Ge [C2/m] | DFT-LDA | computed bandgap: 0.00 eV
Sc3RuLi2 [P4/mmm, #123] | HSE06 hybrid DFT | computed bandgap: 0.00 eV
CaLaPd2As2 [P-3m1, #164] | HSE12s+SOC | computed bandgap: 0.00 eV
lead(II) oxide [P213, #198] | HSE06 hybrid DFT | computed bandgap: 3.30 eV; vs experiment: PbO (phase not stated): band gap 2.8 eV
Ag3Cu5 [Cmmm, #65] | HISS | computed bandgap: 0.00 eV
Ge3O4 [P21/c, #14], +0.75% strain applied along the [001] axis | rVV10 | computed bandgap: 2.62 eV
silicon phosphide [I4mm, #107], constrained to the GeP lattice | r2SCAN meta-GGA | computed bandgap: 0.00 eV; vs experiment: unstrained SiP (Cmc21): band gap 1.71 eV
GaBNAs [P-6m2, #187] | LC-ωPBE | computed bandgap: 4.17 eV
LiSrBi [P63/mmc, #194] | AM05 | computed bandgap: 0.59 eV
Sr2ZrO4 [Pbam, #55] | DFT-LDA | computed bandgap: 3.42 eV
γ-CuBr [F-43m], at 0.5 GPa | HSE06 hybrid DFT | computed bandgap: 2.14 eV; vs experiment: CuBr (F-43m) at ambient pressure: band gap 3.07 eV (1.6 K)
rock-salt niobium carbide, under biaxial strain of +1% in the (110) plane | HSE06 hybrid DFT | computed bandgap: 0.00 eV; vs experiment: unstrained NbC (Fm-3m): band gap 0 eV (a metal, no gap)
VGaF3 [Pm-3m, #221] | HSE06 hybrid DFT | computed bandgap: 1.85 eV
NaYS2 [I41/amd] | HSE06 hybrid DFT | computed bandgap: 3.07 eV; vs experiment: NaYS2 (R-3m): band gap 4.01 eV (doped, band edge in photoluminescence excitation)
AgCNS [Cm, #8] | DFT (PBEsol) (remark: doubtful: it relaxed to a cell whose proportions differ from the given one's by over 8%) | computed bandgap: 2.12 eV; vs experiment: AgCNS (C2/c): band gap 3.4 eV (powder, nanostructure, diffuse reflectance)
RbK3O2 [P-4m2] | HSE06 hybrid DFT | computed bandgap: 2.92 eV